Compound & Symmetry & Case & Method & Result & measured \\
\hline
hexagonal RbAcS$_2$ & P6$_3$/mmc & - & hybrid DFT (HSE06) & calculated energy gap including spin-orbit interaction 3.77 eV; ΔE vs. competing phases 6 meV atom⁻¹ & - \\
rhombohedral Cs$_3$Ag$_3$Bi$_2$ & R$\bar{3}$m & gap: HSE06, wavelength: 589, thickness: 500 & HSE06, changed by as much as spin-orbit coupling changes PBE's & calculated energy gap including spin-orbit interaction 1.39 eV & - \\
KCuTe & P63/mmc & gap: HSE06, wavelength: 589, thickness: 500 & HSE06 (with r2SCAN's spin-orbit coupling added) & calculated energy gap including spin-orbit interaction 1.54 eV; calculated offset of the smallest direct gap above the band gap in the presence of spin-orbit interaction 0.00 eV & - \\
scheelite-type AgReO$_4$ & - & gap: HSE06, wavelength: 1550, thickness: 500 & HSE06 (with r2SCAN's spin-orbit coupling added) & calculated energy gap including spin-orbit interaction 3.53 eV; calculated offset of the smallest direct gap above the band gap in the presence of spin-orbit interaction 0.11 eV & - \\
monoclinic Hg$_4$SeS$_3$ & Pm & gap: HSE06, wavelength: 589, thickness: 500 & HSE06, changed by as much as spin-orbit coupling changes PBE's & calculated energy gap including spin-orbit interaction 2.13 eV & - \\
Tl2Hg3Se4 & C2/c & gap: HSE06, wavelength: 589, thickness: 500 & HSE06, changed by as much as spin-orbit coupling changes PBE's & calculated energy gap including spin-orbit interaction 1.75 eV & optical gap = 1.57 eV (at an unstated temperature) \\
tetragonal Cu$_6$TaNbTe$_8$ & P$\bar{4}$m2 & - & HSEsol & calculated energy gap including spin-orbit interaction 1.50 eV; mass per unit volume 6.70 g/cm³; ΔE vs. competing phases 0 meV atom⁻¹ & - \\
Ca6Sn5Si7O30 & P-1 & - & r2SCANh & calculated energy gap including spin-orbit interaction 5.24 eV; ΔE vs. competing phases 18 meV atom⁻¹ & - \\
tetragonal Hf$_{11}$Ge$_5$O$_{32}$ & P$\bar{4}$ & - & hybrid DFT (HSE06) & calculated energy gap including spin-orbit interaction 6.08 eV; mass per unit volume 9.18 g/cm³; ΔE vs. competing phases 27 meV atom⁻¹ & - \\
tetragonal Cs$_2$GeI$_2$Br$_4$ & P4/mmm & - & HSEsol & calculated energy gap including spin-orbit interaction 0.59 eV; ΔE vs. competing phases 20 meV atom⁻¹ & - \\